Simulation summary

compound, space group, case, functional, remark, result, experiment
SnTaS2, No. 194, +2% equibiaxial strain in (0001), PET-MAD-S 1.6 (machine-learned potential), -, cell volume per atom 21.9 A^3/atom, unstrained SnTaS2 (P63/mmc): volume = 20.49 Å³/atom (diffraction)
Cd2AsCl, R3m, "+2.4% biaxial strain in the (0001) plane, other dimensions held", DFT-PBEsol, -, energy relative to the unstrained structure 9.123 meV per atom; average in-plane stress (tensile positive) 2.203 GPa, -
LiLaIn6, P4/mmm, "+3% uniaxial strain along [110], other dimensions held", DFT-PBEsol, "doubtful: the k-mesh, or the interpolation on it, may be too coarse", energy relative to the unstrained structure 3.961 meV per atom; applied uniaxial stress (σ > 0 for tension) 1.889 GPa, -
LuScF6, P-3m1, -, DFT-r2SCAN, doubtful: it includes the strain energy of another functional's geometry, formation energy from the elements -4.23 eV/atom, -
CoFeB, No. 69, strained +3% in shear between [010] and [100], DFT-PBEsol, -, average DOS within approximately ±0.2 eV of the Fermi level 0.833 states/eV per atom; spin polarization P close to the Fermi level -20.33 %; largest single-site spin moment (m_max) 1.765 μB; energy relative to the unstrained structure 3.654 meV per atom; tangential stress 4.543 GPa, -
Ti3HfO8, No. 8, external pressure of 20 GPa, GFN1-xTB (tight binding), doubtful, cell volume per atom 9.9 A^3/atom, -
ZrW2N3, No. 156, -, rVV10+SOC, doubtful: it includes the strain energy of another functional's geometry, formation energy from the elements -0.41 eV/atom, -
Cd3ZnS4, P-43m, +0.5% biaxial strain in the (001) plane, HSE06@PBE, -, calculated minimum vertical band gap 2.286 eV, -
PtCo3Fe2, No. 65, -0.8% equibiaxial strain in (100), DFT-PBEsol, -, cell volume per atom 11.5 A^3/atom, -
AlGaB2N4, No. 8, -, r2SCAN+D3(BJ), -, cell volume per atom 8.2 A^3/atom, -
Cu2Mg, No. 139, uniaxial [100] strain of -1.5%, DFT-PBE, doubtful, c-axis lattice parameter 8.778 Å; maximum first-shell Cu–neighbour separation r_max 3.210 Å, -
α-quartz silicon dioxide, No. 154, -, DFT-PBEsol, -, cell volume per atom 12.9 A^3/atom, volume = 12.58 Å³/atom (diffraction)
SbAlPAs, No. 156, -, DFT-PBEsol, -, formation energy from the elements -0.04 eV/atom, -
zinc-blende CdTe, F-43m, -, DFT-PBEsol, -, cell volume per atom 34.2 A^3/atom, volume = 34.01 Å³/atom (diffraction)
W4As3Te2Br3, No. 6, -, DFT (LDA), -, average DOS within approximately ±0.4 eV of the Fermi level 0.492 states/eV per atom, -
AuMn, No. 221, in the MnZn lattice, DFT (LDA), -, magnetic moment per atom 0.00 μ_B/atom, -